DFT results

Experiment gives HfO2 (phase not stated) an electron affinity of 2.7 eV.
Task: estimate the LDA result for the (001) monoclinic HfO2 surface (7.9 Å film).
Answer: electron affinity 3.30 eV

When Al2O3 (C2/m) is measured, the band gap is 7.4 eV (θ).
Q: What does r2SCAN+D4 give for theta-Al2O3 (space group #12)?
A: The theoretical band gap is 5.47 eV.

Q: What does LDA give for substitutional In on the Si site (In_Si) in BeSiZr (space group #194) (1 in 8) (remark: doubtful: it includes the strain energy of another functional's geometry)?
A: The substitution energy is 2.18 eV.

In the lab, InP (P63mc) shows a band gap of 1.42 eV (nanostructure, 300 K, photoluminescence).
Task: estimate the HSE06@PBE result for the (10-10) wurtzite InP surface (space group #186) (10.8 Å film).
Answer: theoretical band gap 1.63 eV